Simulation summary

Within vdW-DF3-opt2, alpha-GeTe (R3m) is found to have a volume per atom of 27.4 Å³ per atom. Experimentally, GeTe (Fm-3m) has a volume of 27.27 Å³/atom (diffraction).
intermetallic Rh2CoGa (P4/mmm) was studied in r²SCAN, where its volume per atom equals 13.2 Å³ per atom.